Computed values

* VW2S5Se, sheet, on the lattice of NbW2S5Se: PBE (remark: doubtful) vacuum work function 5.58 eV
* NaPSeTe (R3m): WC conduction-band effective mass 0.13 mₑ
* α-Sn (Fd-3m): PBEsol bulk modulus B 42 GPa [lab value: bulk modulus = 43 GPa (diamond cubic (alpha))]
* CdZnO2 (P3m1), -2% biaxial strain in the (0001) plane: HSE06 calculated band gap 1.42 eV
* T1-Mo5Si3, ε_biax = +4.5% in the (110) plane, all other strains zero: r2SCAN DOS near EF (about ±0.4 eV) 0.672 states/eV per atom
* GaVTe4 (P2/m), -0.5% uniaxial deformation along [001]: PW91 DOS near EF (about ±0.4 eV) 0.566 states/eV per atom, largest local magnetic moment (spin contribution) 1.597 μB
* In3NAs2 (P3m1), on the lattice of In3NP2: PBEsol calculated band gap 0.00 eV
* ordered Sn0.5Ge0.5S2 (I-4): PBEsol lattice constant a 5.691 Å, length of lattice vector c 9.420 Å, mass density 3.478 g/cc, mean nearest-neighbour distance 2.262 Å
* NbTiO4 (Cmmm): LDA calculated band gap 0.00 eV
* TaSiCSn (P3m1): PET-MAD-S 1.6 (machine-learned potential) ΔHf 0.63 eV/atom
* ZnSnN2 (Ima2): SCAN (remark: doubtful) DOS near EF (about ±0.2 eV) 0.026 states/eV per atom
* SnC (P6_3mc): PBE0@PBE calculated band gap 2.30 eV
* SnSi5Ge6 (Pmm2), -1.5% uniaxial deformation along [010]: PBEsol d_max from Ge to its first coordination shell 2.597 Å, strain averaged over the two transverse directions 0.317 %
* AuCuSn2 (R-3): PW91 mean atomic volume 22.0 Å3/atom
* TiNbC2 (P4/mmm): PBE elastic-constant Debye temperature TD 851.1 K
* CrNiSe2 (P-3m1): PBEsol DOS near EF (about ±0.2 eV) 0.627 states/eV per atom, average Fermi velocity 3.324 10⁵ m/s, degree of spin polarisation around EF 53.01 %, largest local magnetic moment (spin contribution) 2.723 μB
* ordered Hf0.25Ti0.75O2 (C2/m), -1.5% uniaxial deformation along [001]: optB86b-vdW orientationally averaged effective hole mass (harmonic average) 2.963 mₑ
* AgPd2Sn (R3m): PBE DOS near EF (about ±0.2 eV) 0.340 states/eV per atom
* ordered Ga0.5Al0.5P (Cm), +1% biaxial strain parallel to (010): PBE strain energy per atom 2.099 meV per atom, average in-plane stress (tensile positive) 1.677 GPa
* cubic PbZrO3 (Pm-3m): PBE wavenumber of the lowest-lying optical phonon at the Brillouin zone centre (negative if imaginary) -123.8 cm⁻¹, orientationally averaged electronic relative permittivity εr,∞ 6.829, mean long-wavelength refractive index 2.613, birefringence Δn (ne − no) 0.000 [lab value: PbZrO3 (Pbam): electronic permittivity = 4.8, refractive index = 2.2 (at 589 nm, greatest principal value)]
* MoPtTe4 (P-3m1): PBEsol mass density 8.989 g/cc, mean nearest-neighbour distance 2.705 Å, lattice constant a 3.854 Å, length of lattice vector c 11.51 Å, average of the 6 shortest interatomic distances from the Mo site 2.758 Å
* InSe, sheet, -0.5% biaxial strain in its plane: PBE calculated band gap 1.54 eV
* TiSi (Fm-3m): PW91 DOS near EF (about ±0.2 eV) 0.300 states/eV per atom, average Fermi velocity 3.418 10⁵ m/s
* Mo2Ru2CP3 (P3m1), +0.75% biaxial strain parallel to (0001): PBE mean atomic volume 13.4 Å3/atom
* LiCd2 (P6/mmm), fixed LiAg2 cell: PET-OMat-S (machine-learned potential) wavenumber of the lowest-lying optical phonon at the Brillouin zone centre (negative if imaginary) -52.96 cm⁻¹
* GaAl2Sb2As (P3m1), +3% biaxial strain parallel to (10-10): r2SCAN calculated band gap 0.23 eV
* AlNbO4 (P-4m2): PBE (remark: doubtful) conduction-band effective mass 0.72 mₑ
* In3GaAs2P2 (P-4m2): PBE bulk modulus B 52 GPa
* zinc-blende GaAs (F-43m): PBE mean atomic volume 23.7 Å3/atom [lab value: volume = 22.59 Å³/atom (diffraction)]
* cubic perovskite PbSnO3 (Pm-3m): HSEsol calculated band gap 2.55 eV [lab value: PbSnO3 (Fd-3m): band gap = 2.8 eV (powder, UV-vis diffuse reflectance)]
* ordered LiCl0.5I0.5 (P3m1): PBEsol mass density 2.851 g/cc, mean nearest-neighbour distance 2.443 Å, lattice constant a 4.198 Å, length of lattice vector c 6.725 Å, average of the 4 shortest interatomic distances from the Li site 2.567 Å
* ordered WS1.25Te0.75 (Pm): SevenNet-0 (machine-learned potential) (remark: doubtful: it includes the strain energy of another functional's geometry) ΔHf -0.55 eV/atom